Formula & Symmetry & experiment & Functional & Result \\
\hline
Mn2Cu2NiO6 & R3 & - & DFT-PBEsol & V/N 9.6 Å³/atom \\
Zn4STe3 & R3m & - & DFT-PBEsol & V/N 25.7 Å³/atom \\
CrBiO3 & Pm-3m & CrBiO3 (C2/c): volume 11.77 Å³/atom (80 K, diffraction) & DFT (r2SCAN) & V/N 11.4 Å³/atom \\
AlGaMgSe2TeS & P1 & - & DFT-PBEsol & formation energy from the elements -0.79 eV/atom \\